[LDA] NiZnGa4 in C2/m, No. 12, (100) face, film thickness 13.3 Å: workfunction = 4.46 eV
[rVV10] NbSnSeS3 in Pm, No. 6, 2D form, thickness 1 layer: workfunction = 5.59 eV
[PBEsol] Ta2S5 in Pmmn, (010) surface, 22.5 Å film: workfunction = 5.40 eV
[PBEsol] LaFeSi in P4/nmm, No. 129, (100) face, film thickness 8.1 Å (remark: doubtful): workfunction = 3.27 eV [expt.: LaFeSi (P4/nmm): work function 3.2 eV (powder)]